Computed values

| Compound | Symmetry | System | Theory | Remark | Highest optical phonon frequency at Γ [cm-1] | experimental value |
|---|---|---|---|---|---|---|
| cubic lanthanum scandate | - | - | PET-OMat-S (machine-learned potential) | without LO-TO splitting | 624 | - |
| Nb<sub>5</sub>Au<sub>2</sub> | I4/mmm | - | PET-OMat-S (machine-learned potential) | without LO-TO splitting | 209 | - |
| Cs<sub>2</sub>UO<sub>2</sub>Cl<sub>4</sub> (dicesium uranyl tetrachloride) | C2/m | +0.75% (001) biaxial strain | GGA-PBEsol | without LO-TO splitting | 885 | unstrained Cs2UO2Cl4 (C2/m): highest zone-centre phonon 922 cm⁻¹ (infrared spectroscopy) |
| Ba<sub>2</sub>CoPtN | P4/mmm | - | HSE06 | not the ground state; doubtful; without LO-TO splitting | 806 | - |
| Sc<sub>2</sub>CuGa<sub>3</sub> | P3m1 | - | GGA-PBEsol | without LO-TO splitting | 266 | - |
| Cd<sub>3</sub>Zn<sub>2</sub>Te<sub>5</sub> | I-4m2 | - | LDA | without LO-TO splitting | 206 | - |
| ZrTaCr2C4 | R-3m | - | PET-OMat-S (machine-learned potential) | without LO-TO splitting | 644 | - |
| Nb<sub>2</sub>V<sub>2</sub>Si<sub>3</sub> | C2/m | - | HSE06 | without LO-TO splitting | 463 | - |
| CdPb<sub>2</sub>SnTe<sub>3</sub>S | Pm | - | PET-MAD-S 1.6 (machine-learned potential) | without LO-TO splitting | 195 | - |
| MnFeNi<sub>6</sub> | P4/mmm | - | MEAM (force field) | without LO-TO splitting | 313 | - |
| Co<sub>4</sub>Hf<sub>2</sub>Si<sub>3</sub>Ge | Amm2 | - | PET-OMat-S (machine-learned potential) | without LO-TO splitting | 493 | - |
| TiFe2Al | P4/mmm | - | vdW-DF2 | without LO-TO splitting | 338 | - |
| C<sub>26</sub>H<sub>10</sub>N<sub>4</sub> | P-1 | - | r2SCAN+D3(BJ) | without LO-TO splitting | 3205 | - |
| Be<sub>4</sub>MgTe<sub>5</sub> | I-4m2 | - | GGA-PBEsol | without LO-TO splitting | 519 | - |
| C<sub>12</sub>H<sub>12</sub>N<sub>2</sub>Te<sub>2</sub> | P-1 | - | r2SCAN+D3(BJ) | without LO-TO splitting | 3198 | - |
| Zr<sub>2</sub>Al<sub>3</sub>Ga | Fmmm | - | MACE-MPA-0 (machine-learned potential) | without LO-TO splitting | 444 | - |